Simulation summary

HSE06@PBE gives Ge3Sn3N8 in R3, #146 a theoretical smallest direct gap of 1.829 eV.
HSE06@PBE gives AlB7N8 in Cmm2, #35 a theoretical smallest direct gap of 5.437 eV.
GW (G0W0 from PBEsol) gives cubic SrTiO3 in Pm-3m, #221 (under uniaxial strain of -1% in the [001] direction) a theoretical smallest direct gap of 3.632 eV. Experiment gives unstrained SrTiO3 (Pm-3m) a smallest direct gap of 3.74 eV (photoelectrolysis quantum efficiency).
rSCAN gives hexagonal La2O2S a theoretical smallest direct gap of 3.788 eV.
PBE0@PBE predicts that LaBiAl2O6 in I-42m has a theoretical smallest direct gap of 4.817 eV.
GFN1-xTB (tight binding) gives WMoS2Se2 in P-6m2, #187 (under uniaxial strain of +2% in the [1-100] direction) a theoretical smallest direct gap of 1.299 eV. In the lab, WMoS2Se2 (alloy, P63/mmc) shows an optical gap of 1.74 eV (nanostructure, UV-Vis absorbance).
PBE0@PBE predicts that Cs2HgO2 in I4/mmm, #139 (ε_biax = +2% in the (001) plane, all other strains zero) has a theoretical smallest direct gap of 4.306 eV.
DFT (PBEsol) predicts that HfGeSiO6 in P2 has a theoretical smallest direct gap of 4.429 eV.
DFT (PBEsol) predicts that HfTiO4 in Pc, #7 (under uniaxial strain of +3.6% in the [010] direction) has a theoretical smallest direct gap of 2.880 eV.
PBE0 gives RbGeBrI2 in Cm (+1.2% uniaxial strain along [001]) a theoretical smallest direct gap of 2.123 eV.
GW (G0W0 from LDA) predicts that rhombohedral BaTiO3 has a theoretical smallest direct gap of 4.335 eV. Experimentally, BaTiO3 (P4mm) has a smallest direct gap of 3.05 eV (298 K, optical absorption).
MS2 gives MgZn3S4 in P3m1, #156 a theoretical smallest direct gap of 2.801 eV. Measurements on Zn0.75Mg0.25S (alloy, P63mc) find a band gap of 3.95 eV (film, 300 K, optical transmission).
DFT (PBEsol) predicts that PX-phase PbTiO3 (+2.4% biaxial strain parallel to (001)) has a theoretical smallest direct gap of 2.319 eV.
HSE06@PBE gives WMoO6 in Amm2, #38 (ε_biax = +2% in the (001) plane, all other strains zero) a theoretical smallest direct gap of 2.989 eV.
DFT (PBE) predicts that CdGa2O4 in Fd-3m, #227 (at the lattice parameters of ZnGa2O4) has a theoretical smallest direct gap of 2.256 eV. Experiment gives unstrained CdGa2O4 (Fd-3m) a band gap of 3.5 eV (powder, diffuse reflectance).
DFT (PBEsol) gives SnSi7 in Pmm2, #25 (at the lattice parameters of GeSi7) (remark: doubtful: the gap is so narrow that the bands may be crossed or inverted) a theoretical smallest direct gap of 0.155 eV.
GW (G0W0 from PBE) gives wurtzite BeSe in P6_3mc, #186 a theoretical smallest direct gap of 5.236 eV. In the lab, BeSe (zincblende, F-43m) shows a smallest direct gap of 5.5 eV (direct gap at zone centre).
HSE06 hybrid DFT gives SiGe in R-3m, #166 (+2% biaxial strain parallel to (10-10)) a theoretical smallest direct gap of 0.825 eV.
GW (G0W0 from PBE) predicts that SnPtS3Se in P3m1, #156 (-2.4% biaxial strain parallel to (0001)) has a theoretical smallest direct gap of 1.964 eV.
r2SCAN meta-GGA gives MgGeN2 in P3m1, #156 a theoretical smallest direct gap of 0.644 eV. When MgGeN2 (Pna21) is measured, the band gap is 4.28 eV (film, optical transmittance).
PBE+D3(BJ) predicts that a nanosheet of As2S3 (in-plane uniaxial ε = +2%, ⊥ shortest lattice translation) has a theoretical smallest direct gap of 2.231 eV.
PBE0@PBE gives SnSi2C3 in I-4m2, #119 a theoretical smallest direct gap of 3.289 eV.
PBE0@PBE gives In3AlN4 in Pm, #6 (+0.75% biaxial strain parallel to (100)) a theoretical smallest direct gap of 1.967 eV.
r2SCAN+rVV10 predicts that SrHfO3 in Cmcm, #63 has a theoretical smallest direct gap of 4.563 eV. When SrHfO3 (Pnma) is measured, the band gap is 6.1 eV (film, spectroscopic ellipsometry).